First-principles data

- triclinic C₅H₆N₂O₅ in P1̄, triclinic, -2.4% biaxial strain in the (001) plane: r²SCAN+rVV10 theoretical direct band gap 2.839 eV
- Cr2S3Se in P3m1: r²SCAN+rVV10 theoretical direct band gap 0.533 eV
- orthorhombic Ga₅N₂P₂As in Imm2, orthorhombic, +2% uniaxial strain along [010], other dimensions held: GW (G0W0@r²SCAN) theoretical direct band gap 1.321 eV
- tetragonal Ac₂CdO₄ in I4/mmm, tetragonal: N12 theoretical direct band gap 3.064 eV
- tetragonal ZnTl₂F₄ in I4/mmm, tetragonal, -2% biaxial strain in the (001) plane: r2SCAN theoretical direct band gap 3.925 eV
- bcc Ar in Im3̄m, cubic, at 6 GPa: HSE06+D3 theoretical direct band gap 11.04 eV [experiment: Ar (solid, Fm-3m) at ambient pressure: band gap = 14.17 eV (Wannier exciton series limit, exciton absorption spectra)]
- trigonal TiP₂O₆F₂ in P3̄, trigonal, at 0.5 GPa: CAM-B3LYP theoretical direct band gap 7.830 eV
- tetragonal SiSn in I4̄, tetragonal: PBE0 theoretical direct band gap 1.995 eV
- tetragonal Sr₃AsClBr₂ in P4/mmm, tetragonal: r2SCAN theoretical direct band gap 1.862 eV
- stannite-type ZnCu₂SiTe₄, +1.5% biaxial strain in the (110) plane: evGW0@r²SCAN theoretical direct band gap 0.804 eV [experiment: unstrained ZnCu2SiTe4 (stannite, I-42m): band gap = 1.47 eV (300 K, direct)]
- palmierite-type V₂Sr₃O₈: HSE06 theoretical direct band gap 5.427 eV [experiment: optical gap = 3.75 eV (powder, diffuse reflectance edge)]
- tetragonal GaIn₃Sb₄ in I4̄2m, tetragonal, -2% uniaxial strain along [110]: HSEsol theoretical direct band gap 0.172 eV
- CsAlAsH in P3m1: evGW@r²SCAN theoretical direct band gap 3.517 eV
- orthorhombic AuC₂N₃ in Cmcm, orthorhombic: HSE06+D3(BJ) theoretical direct band gap 3.168 eV
- rhombohedral BSe in R3̄m, rhombohedral, at 1 GPa: HSE06+D3 theoretical direct band gap 3.969 eV, direction-averaged hole mass m_h (harmonic mean) 0.513 m0
- tetragonal NbF₅ in P4/n, tetragonal, at 1.5 GPa: DD-r²SCANH theoretical direct band gap 9.947 eV
- hexagonal LuHI₂ in P6₃/mmc, hexagonal, +1.6% uniaxial strain along [11-20]: PBEsol+D3(BJ) theoretical direct band gap 2.981 eV
- CdZn2O3 in P3m1, +0.75% biaxial strain in the (10-10) plane: HSE06 theoretical direct band gap 1.096 eV
- orthorhombic CTe₂ in Cmce, orthorhombic: LDA theoretical direct band gap 1.103 eV
- orthorhombic SnCd₄Te₅ in Imm2, orthorhombic: HSE06 theoretical direct band gap 1.833 eV
- La4Y3AlO12 in P-1, +2.4% biaxial strain in the (100) plane: HSE06 theoretical direct band gap 5.884 eV
- YTaO4 in I41/a, at 20 GPa: PBEsol theoretical direct band gap 4.330 eV [experiment: YTaO4 (C2/c) at ambient pressure: band gap = 5.0 eV (transmittance)]
- monoclinic C₁₂Cl₈N₄S₂ in C2/m, monoclinic: HSE06+D3 theoretical direct band gap 1.102 eV
- triclinic H₃Se₂ in P1, triclinic, at 2 GPa: r²SCAN+D3(BJ) theoretical direct band gap 2.760 eV